| crystal | space group | case | experimental value | theory | remark | result |
|---|---|---|---|---|---|---|
| orthorhombic Ni2Pd | Immm | +0.75% uniaxial strain along [001] | - | MACE-MPA-0 (machine-learned potential) | - | strain energy 0.313 meV per atom; tension-positive uniaxial stress 1.037 GPa |
| hexagonal CoTiSi | P-62m | -3% uniaxial strain along [1-100] | - | DFT (PBEsol) | - | density of states within about 0.2 eV of the Fermi energy 0.687 states/eV per atom |
| rhombohedral HfZnO3 | R3c | - | - | SevenNet-0 (machine-learned potential) | - | polycrystalline shear modulus in the Voigt-Reuss-Hill approximation 71.78 GPa; modulus of elasticity (Hill average) 190.3 GPa; C11 297.5 GPa; C12 150.5 GPa; C13 126.4 GPa; C33 247.8 GPa |
| rhombohedral dicalcium nitride | R-3m | - | - | vdW-DF-cx | - | density of states within about 0.2 eV of the Fermi energy 0.283 states/eV per atom; mean magnitude of the group velocity on the Fermi surface 4.878 10⁵ m/s |
| tetragonal GeTi3Se8 | P-4m2 | at 1 GPa | - | r2SCAN meta-GGA | - | density of states within about 0.4 eV of the Fermi energy 0.308 states/eV per atom |
| orthorhombic CoReP | Pnma | - | - | DFT (PBE) | - | d_max from P to its first coordination shell 2.653 Å |
| Ga2SeS | - | 2D sheet | - | DFT (PBE) | doubtful | EA 4.10 eV |
| BiVC2 | P63mc | -1.2% biaxial strain in the (0001) plane | - | PBE+D3(BJ) | - | strain energy 4.435 meV per atom; mean in-plane stress (negative in compression) -3.587 GPa |
| trigonal Al2SrSi2 | P-3m1 | at 1 GPa | Al2SrSi2 (P-3m1) at ambient pressure: melting point 1293 K (thermal analysis) | r2SCAN meta-GGA | - | density of states within about 0.2 eV of the Fermi energy 0.090 states/eV per atom; melting temperature Tm 1320 K |
| cubic InCa2Li | Fm-3m | - | - | DFT (PBEsol) | - | ρ_calc 3.027 g/cm3; mean distance to the closest neighbouring atom 3.301 Å; a 7.623 Å; average distance from the In site to its 8 nearest neighbors 3.301 Å |
| matlockite-type bismuth oxyiodide | - | +0.8% biaxial strain in the (001) plane | - | PBE+D3(BJ) | - | static k value 52.1 |
| rhombohedral zinc silicon nitride | R-3m | - | - | PBE+D3(BJ) | - | elastic Debye temperature θD 814.1 K |